First-principles data

1. RhAsSe (P213): DFT-r2SCAN bulk modulus 143 GPa
2. Sr4Re6O19 (P-3m1, trigonal): DFT-r2SCAN (remark: the magnetic order is undecided) largest atom-resolved magnetic moment 1.17 μB, saturation magnetic polarisation Js 0.25 T, absolute value of the spin polarization at EF 99 %
3. Gd2CrTaO7 (Imma, orthorhombic): r2SCAN+U calculated direct band gap 2.27 eV, calculated Eg^SOC 1.77 eV
4. BiTe (bismuth monotelluride) (Fm-3m, cubic): r2SCAN+rVV10 D_calc 8.40 g/cm³, decomposition energy ΔEd (compound minus competing phases) 159 meV per atom, atomisation energy per atom 2.60 eV/atom, total DOS at the Fermi energy 0.70 per eV per atom; vs expt.: BiTe (tsumoite, P-3m1): density 8.23 g/cm³ (calculated from X-ray cell)
5. BeAl2SiO6 (Pnma, orthorhombic): DFT-r2SCAN net magnetic moment μ 0.0 μ_B/atom
6. CuAu2NbTe4 (P-42m): DFT-r2SCAN volume 29 Å3/atom
7. ReOs2GaGe4 (P-4n2): DFT-r2SCAN heat of formation 0.0 eV/atom
8. Ba3P (P-31m), (0001) surface: r2SCAN+rVV10 work function 2.9 eV
9. Li3Ga3Ge (P-4m2): DFT-r2SCAN transport spin polarization (negative if minority spins dominate) 0.00 %, minimum directional plasma frequency 1.73 eV, largest principal value of the plasma frequency tensor 1.74 eV, ρλ product 106.7 10⁻¹⁶ Ω m², resistivity–mean free path product along the most favorable axis 100.4 10⁻¹⁶ Ω m², ρλ figure of merit along the least favorable axis 110.1 10⁻¹⁶ Ω m²
10. NaSbO2 (C2/c): TASK calculated Eg^dir − Eg (TASK) 0.03 eV
11. Zr4B6S (P6_3/mmc, hexagonal): DFT-PBEsol net magnetic moment μ 0.0 μ_B/atom
12. ZnGa4Se5 (Cmcm, orthorhombic): r2SCAN with independent particles and HSE06's gap, at long wavelengths Δn(ω→0) in the IPA 0.019, static refractive index in the independent-particle approximation 2.66
13. NaCuO2 (sodium cuprate(III)) (Pmmn, orthorhombic): r2SCAN+U volume 11 Å3/atom; vs expt.: NaCuO2 (C2/m): volume 11.45 Å³/atom (diffraction)
14. (30-31) Co3Ni surface (P6_3/mmc, hexagonal): DFT-r2SCAN work function 4.8 eV
15. ZrAsSe (Immm, orthorhombic): DFT-r2SCAN width of the photon-energy interval showing hyperbolic behaviour 0.31 eV, CIE 1976 a,b chroma 2, color coordinate L* 72, redness (a*) 0.00, colour coordinate b* 2, flat-surface solar absorptance 54 %
16. Pt2TiO6 (P42/mnm): r2SCAN+U αV/3 (r2SCAN+U, full QHA, 300 K) 3.3 ppm/°C, fraction of the positive contribution to thermal expansion canceled by modes with negative Grüneisen parameters at 300 K (r2SCAN+U) 10 %, ratio of lattice thermal conductivity to linear thermal expansion coefficient at 300 K (r2SCAN+U) 9.20 MW/m
17. GeSi3C4 (Pmn21): a fit to the RPA's screening (on r2SCAN's bands) inverse screening length μ 1.42 Å⁻¹
18. CsZnScS3 (Pnma, orthorhombic): DFT-HSE06 calculated Eg 3.2 eV
19. In7As5S3 (P3m1, trigonal): r2SCAN+rVV10 heat of formation -0.4 eV/atom
20. Li2BiAuO4 (I4/mcm): DFT-HSE06 volume 11 Å3/atom
21. Ti3NbN4 (Pm-3m, cubic): phonons alone in r2SCAN, at 300 K conduction-electron mean free path at 300 K calculated with r2SCAN plus any correction for spin-orbit interaction 2.3 nm, ρph(300 K) from r2SCAN with any SOC correction 25.77 μΩ cm
22. SrS2O6 (R-3m): r2SCAN, of the electrons alone, at long wavelengths n_max − n_min 0.103, refr. index 1.644
23. Zn4Zr3TiN8 (P3m1, trigonal): DFT-r2SCAN heat of formation -1.1 eV/atom
24. schiavinatoite (NbBO4), temperature: 300: DFT-HSE06 c-axis lattice thermal conductivity at 300 K from the Boltzmann transport equation with HSE06 49.71 W/mK